Simulation summary

We ran r2SCAN on Heusler ScCu2In in Fm-3m and found that its lattice constant a is 6.369 angstrom. As measured, it has a = 6.362 Å (diffraction).
We ran MACE-MPA-0+D3(BJ) (machine-learned potential) on neutral V_N (site 4 of 8) in Mg₃ZnSi₄N₈ in P1, #1 (32-atom cell, chemical potentials of the pure elements) and found that its ΔEf is 4.94 eV.